Formula & Symmetry & System & Method & Remark & Result & expt. \\
\hline
Si$_2$CGe & R3m & +1% uniaxial strain parallel to [0001] & DFT-PBE & - & volume 15.4 Å³/atom & - \\
Ta$_2$O$_5$ & Cmmm & biaxially strained by +0.8% in the (001) plane & HSE06@PBE & - & calculated band gap 3.98 eV & unstrained Ta2O5 (phase not stated): band gap = 4.0 eV \\
CrZrN$_2$ & P4/mmm & biaxially strained by +1.5% in the (001) plane & DFT (LDA) & - & net moment 0.73 μB/atom & - \\
HfZrO4 & P-4m2 & +3.6% uniaxial strain along [001], other dimensions held & DFT-PBEsol & - & energy relative to the unstrained cell 11.94 meV/atom; uniaxial stress, positive in tension 9.502 GPa & - \\
TaCoCu & Cmcm & +1.5% shear strain between [001] and [010] & DFT-PBE & - & net moment 0.22 μB/atom & - \\
SbSI & Pnma & - & HSE06@PBE & - & calculated band gap 2.20 eV & optical gap = 1.95 eV (paraelectric, 300 K, optical absorption edge) \\
K4OI2 & I4/mmm & -2% biaxial strain in the (100) plane & PET-OMat-S+D3(BJ) (machine-learned potential) & - & energy relative to the unstrained cell 3.487 meV/atom; mean in-plane stress, positive in tension -0.865 GPa & - \\
MnAl$_3$ & Pm$\bar{3}$m & - & DFT-r2SCAN & - & density of states within about 0.2 eV of the Fermi level 0.455 states/eV per atom; mean Fermi velocity 6.966 10⁵ m/s; spin polarisation near the Fermi level -4.53 %; largest spin moment on one atom 3.411 μB & - \\
fluorite-type CoSi2 & Fm-3m & -1% biaxial strain in the (001) plane & RPBE & without LO-TO splitting & top optical phonon 331 cm-1 & - \\
Au2CdGeO4 & P-3m1 & on the lattice of Ag2CdGeO4 & PBE+D3(BJ) & - & density of states within about 0.2 eV of the Fermi level 0.473 states/eV per atom & - \\
ZrSiO4 & P-4m2 & on the lattice of ZrTiO4 & GW (G₀W₀@PBEsol) & - & calculated band gap 2.16 eV & unstrained ZrSiO4 (amorphous): band gap = 6.0 eV \\
Ti$_2$CGe MAX phase & - & -0.75% uniaxial strain parallel to [0001] & DFT-PBEsol & doubtful & density of states at the Fermi level 0.389 states/eV per atom & - \\
SiTe$_2$ & P$\bar{3}$m1 & - & vdW-DF-C09 & - & volume 27.7 Å³/atom & - \\
WCuSr$_2$O$_6$ & Fm$\bar{3}$m & at a pressure of 2 GPa & DFT-PBE & - & volume 12.6 Å³/atom & WCuSr2O6 (I4/m) at ambient pressure: volume = 12.40 Å³/atom (diffraction) \\
Al$_4$Ga$_2$NP$_5$ & P3m1 & - & DFT-PBEsol & - & calculated band gap 0.00 eV & - \\
TiZrBa$_2$O$_6$ & Fm$\bar{3}$m & biaxially strained by +0.8% in the (110) plane & LDA+U+SOC & - & energy relative to the unstrained cell 1.924 meV/atom; mean in-plane stress, positive in tension 2.850 GPa & - \\
Al$_8$Ni$_3$RbO$_{17}$ & R3m & - & PBE+U & - & lattice constant a 5.688 Å; lattice constant c 35.05 Å & - \\
Sc$_4$Se$_3$Te$_3$ & Pm & - & DFT-PBE & doubtful: it includes the strain energy of another functional's geometry & energy of formation -1.40 eV/atom & - \\
W$_3$TaO$_8$ & Pmmm & biaxially strained by -0.75% in the (100) plane & DFT-PBE & - & calculated band gap 0.00 eV & - \\
Ta$_2$GeSn & P$\bar{6}$m2 & - & PET-MAD-S 1.6 (machine-learned potential) & - & energy of formation 1.27 eV/atom & - \\
CrMo$_3$N$_4$ & C2/m & +1.5% uniaxial strain parallel to [0001] & DFT-PBEsol & - & lattice constant a 4.839 Å; lattice constant b 2.790 Å; lattice constant c 11.16 Å; density 8.729 g/cm³; mean distance to the nearest neighbour 2.115 Å; shortest distance from Mo to its first shell of neighbours 2.160 Å & - \\
B20 MnSi & - & - & DFT-PBEsol & - & volume 11.2 Å³/atom & volume = 11.82 Å³/atom (diffraction) \\
ZnCd$_3$Se$_2$Te$_2$ & Cm & - & HSE06@PBE & - & calculated smallest direct gap 1.182 eV & - \\
ZnGeI$_6$ & - & nanosheet & DFT-PBE & - & lowest optical phonon at the zone centre (negative if imaginary) 31.36 cm⁻¹ & - \\
GaP & R$\bar{3}$m & biaxially strained by -0.5% in the (11$\bar{2}$0) plane & MACE-MPA-0+D3(BJ) (machine-learned potential) & - & volume 19.9 Å³/atom & unstrained GaP (F-43m): volume = 20.24 Å³/atom (diffraction) \\
hexagonal La2O3 & P-3m1 & +1.5% biaxial strain in the (0001) plane & DFT-r2SCAN & - & static permittivity 28.3 & unstrained La2O3 (P-3m1): static permittivity = 30 (approximate value) \\
MoW$_2$ & Fmmm & uniaxial strain ∥ [100]: +3%, transverse dimensions constant & DFT-PBE & - & density of states within about 0.2 eV of the Fermi level 0.536 states/eV per atom; energy relative to the unstrained cell 20.31 meV/atom; uniaxial stress, positive in tension 13.19 GPa & - \\
AgNi$_2$Ti & Fm$\bar{3}$m & - & EAM (force field) & - & lowest optical phonon at the zone centre (negative if imaginary) 172.4 cm⁻¹ & - \\
TaNb3Bi4 & Pmm2 & - & DFT-PBEsol & - & volume 22.8 Å³/atom & - \\
SnSiO$_4$ & C2 & - & mBJ & - & calculated smallest direct gap 4.599 eV & - \\
MoS$_2$ & - & nanosheet & DFT-PBEsol & - & mean distance to the nearest neighbour 2.391 Å; height between the outermost atoms 3.119 Å; lattice constant a 3.140 Å; mean distance from the Mo site to its 6 nearest neighbours 2.391 Å & - \\
Sr4AgCuO8 & C2/m & -3% biaxial strain in the (001) plane & DFT-PBE & - & longest distance from O to its first shell of neighbours 2.091 Å; strain normal to the (001) plane 2.209 % & - \\